DFT results

Formula  Space group  Case  Theory  Average volume per atom [Å^3/atom]  experiment
L12 AgAu3  Pm-3m  +1.5% biaxial strain in the (001) plane  GGA-PBEsol  17.0  -
tetragonal barium peroxide  -  -1% [100] uniaxial strain  WC  16.2  unstrained BaO2 (I4/mmm): volume 16.52 Å³/atom (diffraction)
CaSn  Cmcm  -  GGA-PBEsol  29.4  -
ZrMoPBr  Pmm2  -  GGA-PBE  21.6  -
C40 tantalum digermanide  -  -  r²SCAN+SOC  16.0  volume 15.79 Å³/atom (diffraction)
GeSb2Te4  I-4m2  -  MACE-MPA-0 (machine-learned potential)  32.1  -
trigonal TiZrS2Se2  No. 156  -  optB86b-vdW  22.0  -
trigonal Sn2GeTe3  No. 164  -  PET-MAD-S 1.6 (machine-learned potential)  30.5  -
Hg2SSe  P3m1  -  PET-MAD-S 1.6 (machine-learned potential)  27.9  -
orthorhombic TiW  No. 65  +1.5% [010] uniaxial strain  PET-MAD-S 1.6 (machine-learned potential)  16.2  -
orthorhombic GeSi2O6  No. 21  -1% [001] uniaxial strain  rigid-ion Morse (force field)  14.9  -
KCNSe  Pbcm  -  GGA-PBEsol  22.1  -
trigonal ordered In0.25Ga0.75Se  No. 156  +2% (0001) biaxial strain  PBE+D3(BJ)  26.3  -
Dy10FeGa3  P63/mmc  -  GGA-PBE  26.1  -
hexagonal ScB5N6  No. 189  -  DFT-LDA  9.1  -
CdMgSTe  R3m  +1% biaxial strain in the (10-10) plane  PET-MAD-S 1.6 (machine-learned potential)  29.1  -
monoclinic TaNbO5  No. 6  +1% [001] uniaxial strain  GGA-PBEsol  13.8  -
In2GaAlP4  Fmm2  -  PET-OMat-S+D3(BJ) (machine-learned potential)  22.7  -
In  P6/mmm  -  r²SCAN  27.2  In (I4/mmm): volume 25.49 Å³/atom (diffraction)
hexagonal ScNbSe4  No. 187  -  optB88-vdW  23.9  -
tetragonal LiBr (lithium bromide)  No. 139  -  r²SCAN+rVV10  23.9  LiBr (Fm-3m): volume 20.81 Å³/atom (diffraction)
rhombohedral ordered InSe0.5S0.5  No. 160  -1.5% [0001] uniaxial strain  DFT-LDA  25.9  -
orthorhombic CoSnH3  No. 63  -  rev-vdW-DF2  10.5  -
PdNi2  Immm  +2% biaxial strain in the (010) plane  GGA-PBEsol  12.0  -